{"formula": "B2CSe", "sg": "#160", "xc": "LDA", "theoretical largest eigenvalue gap in the neighborhood of the Fermi level [eV]": 0.520, "theoretical HOMO-LUMO gap [eV]": 0.520}
{"formula": "ordered Sn0.5Ge0.5S", "case": "aluminum at the tin position (AlSn) in a sheet, Al doping level: 25%", "xc": "LDA", "remark": "doubtful", "valence band maximum below the vacuum level [eV]": 4.65}
{"formula": "NiCo2Si6", "sg": "#164", "xc": "r2SCAN", "a [Å]": 3.759, "unit-cell parameter c [Å]": 9.260, "density [g/cm³]": 5.057, "average nearest-neighbor distance ⟨dNN⟩ [Å]": 2.284, "minimum interatomic distance [Å]": 2.264}
{"formula": "(001) ZnSn2O5 surface", "sg": "#63", "case": "d_slab = 15.6 Å", "xc": "PBEsol+U", "CBM depth below vacuum [eV]": 5.87}
{"formula": "(10-11) SrIn2 surface", "sg": "#194", "case": "d_slab = 7.6 Å", "xc": "PBE", "average DOS within approximately ±0.2 eV of the Fermi level [states/eV per atom]": 0.809}
{"formula": "Ta2Mo2SSe7", "sg": "#156", "case": "arsenic at the selenium position (AsSe) (site 4 of 7), As doping level: 4.76%", "xc": "optB88-vdW", "remark": "doubtful", "average DOS within approximately ±0.4 eV of the Fermi level [states/eV per atom]": 0.479}
{"formula": "MnS2", "sg": "P-1", "xc": "LDA", "theoretical bandgap [eV]": 0.28, "experimental value": "MnS2 (Pa-3): band gap 2.0 eV (approximate value quoted from Zhou et al.)"}
{"formula": "monoclinic BaBiO3", "sg": "C2/m", "case": "N substituting for O (3-fold site), 8.33% N", "xc": "AM05", "average DOS within approximately ±0.4 eV of the Fermi level [states/eV per atom]": 0.190}
{"formula": "VNbN2", "sg": "Cmc21", "case": "(110) surface, 11.8 Å film", "xc": "PBE", "work function Φ [eV]": 2.75}
{"formula": "(110) CsCl-type FeAl surface", "case": "d_slab = 6.2 Å", "xc": "r2SCAN", "remark": "doubtful: it includes the strain energy of another functional's geometry", "surface energy per unit area [J m-2]": 1.73}
{"formula": "(0001) Au2Cu surface", "sg": "#164", "case": "d_slab = 6.6 Å", "xc": "WC", "remark": "doubtful: it includes the strain energy of another functional's geometry", "surface energy per unit area [J m-2]": 0.83}
{"formula": "GeSb2Se2Te2", "sg": "#160", "case": "nanosheet, 1 layer thick", "xc": "rev-vdW-DF2", "remark": "doubtful", "CBM depth below vacuum [eV]": 5.07}
{"formula": "ordered Zn0.75Cd0.25O", "sg": "#221", "xc": "optB88-vdW", "theoretical bandgap [eV]": 0.00, "experimental value": "Zn0.75Cd0.25O (alloy, P63mc): band gap 2.46 eV (film, near-band-edge luminescence)"}
{"formula": "LaSnPb2", "sg": "#123", "xc": "PBE", "V/N [A^3/atom]": 29.9}
{"formula": "Sn3S2Se4", "sg": "#8", "case": "nanosheet, 1 layer thick", "xc": "HSE06@PBE", "remark": "doubtful", "valence band maximum below the vacuum level [eV]": 6.42}
{"formula": "Y3NbO7", "sg": "#63", "xc": "PBE", "remark": "doubtful", "average electron effective mass [m_0]": 1.94}
{"formula": "(0001) hcp Cu surface", "case": "d_slab = 10.3 Å", "xc": "r2SCAN", "surface energy per unit area [J m-2]": 1.60, "experimental value": "Cu (Fm-3m): mean surface energy 1.67 J/m²"}
{"formula": "(11-20) TlAlPAs surface", "sg": "#156", "case": "d_slab = 8.2 Å", "xc": "r2SCAN", "valence band maximum below the vacuum level [eV]": 5.34}
{"formula": "ordered Ta0.5Nb0.5C", "sg": "#166", "case": "neutral niobium monovacancy (VNb), 28-atom host supercell, chemical potentials taken from the elemental phases", "xc": "PET-MAD-S 1.6 (machine-learned potential)", "energy of formation [eV]": 3.95}
{"formula": "Ni4ZnCdO8", "sg": "I-4", "xc": "PBEsol", "V/N [A^3/atom]": 10.2}
{"formula": "BaSc2HfO6", "sg": "#26", "xc": "MACE-MPA-0 (machine-learned potential)", "VRH shear modulus G [GPa]": 60.85, "VRH Young's modulus [GPa]": 160.3, "VRH Poisson's ratio": 0.318, "longitudinal sound speed in the polycrystalline material [km s⁻¹]": 5.958, "polycrystalline transverse sound velocity [km s⁻¹]": 3.081, "elastic Debye temperature θD [K]": 436.8}
{"formula": "hexagonal VSi2", "xc": "PBE", "a [Å]": 4.577, "unit-cell parameter c [Å]": 6.378, "density [g/cm³]": 4.611, "average nearest-neighbor distance ⟨dNN⟩ [Å]": 2.495, "minimum interatomic distance [Å]": 2.487, "experimental value": "a = 4.572, c = 6.373 Å (C40), density 4.7 g/cm³ (hexagonal)"}
{"formula": "Ge2NBr", "sg": "#31", "case": "nanosheet, 2 monolayers", "xc": "rVV10", "valence band maximum below the vacuum level [eV]": 5.66}
{"formula": "Ni6CuAu5", "sg": "#25", "xc": "LDA", "remark": "doubtful: it includes the strain energy of another functional's geometry", "enthalpy of formation [eV per atom]": 0.27}
{"formula": "(11-20) AlBN2 surface", "sg": "#156", "case": "d_slab = 8.6 Å", "xc": "optB86b-vdW", "remark": "doubtful: it includes the strain energy of another functional's geometry", "surface energy per unit area [J m-2]": 1.25}
{"formula": "(111) SrBi3 surface", "sg": "#221", "case": "d_slab = 5.8 Å", "xc": "revPBE+D3(BJ)", "average DOS within approximately ±0.2 eV of the Fermi level [states/eV per atom]": 0.624}
{"formula": "Mo4Se3STe4", "case": "sheet", "xc": "rSCAN", "theoretical bandgap [eV]": 1.45}
{"formula": "ordered Si0.5Ge2.5N4", "sg": "#82", "xc": "r2SCAN", "remark": "doubtful: it includes the strain energy of another functional's geometry", "Si3N4–Ge3N4 mixing energy (I-43d endmembers as reference) [meV atom⁻¹]": 3.899}
{"formula": "SnGeSi8C10", "sg": "#1", "xc": "GFN1-xTB (tight binding)", "remark": "doubtful", "average electron effective mass [m_0]": 0.42}
{"formula": "TiCrSb2", "sg": "P-3m1", "case": "(10-10) surface, 14.0 Å film", "xc": "PBEsol", "surface energy per unit area [J m-2]": 1.26}
{"formula": "(11-20) TaMoCN surface", "sg": "#156", "case": "d_slab = 8.8 Å", "xc": "r2SCAN", "surface energy per unit area [J m-2]": 2.66}
{"formula": "(001) cubic TaC surface", "case": "d_slab = 6.7 Å", "xc": "PBE", "remark": "doubtful: it includes the strain energy of another functional's geometry", "surface energy per unit area [J m-2]": 1.50, "experimental value": "TaC (phase not stated): mean surface energy 1.29 J/m² (1373 K)"}